As measured, the (0001) surface of Ru (P63/mmc) has a work function of 5.52 eV (single crystal, (0001) face, photoemission). According to AM05, hcp Ru(0001) surface (No. 194) (film thickness 6.4 Å) has a work function of 4.98 eV. In the lab, FeAs2 (Pnnm) shows a volume of 15.24 Å³/atom (diffraction). At the rev-vdW-DF2 level, loellingite FeAs2 shows a volume of 15.5 Å³ per atom.